Task: estimate the HSE06+D3 result for SiSe (silicon monoselenide) in Pnma.
Answer: mean atomic volume 21.4 Å^3/atom

Q: What does r2SCAN meta-GGA give for Ti3VGa2N2 in P3m1?
A: The mean atomic volume is 12.6 Å^3/atom.

Task: estimate the r2SCAN meta-GGA result for CrMnB3 in Cmcm.
Answer: mean atomic volume 8.0 Å^3/atom

Task: estimate the r2SCAN+rVV10 result for cubic Ca3AsN.
Answer: mean atomic volume 21.1 Å^3/atom
Measurements on Ca3AsN (Pnma) find a volume of 21.45 Å³/atom (diffraction).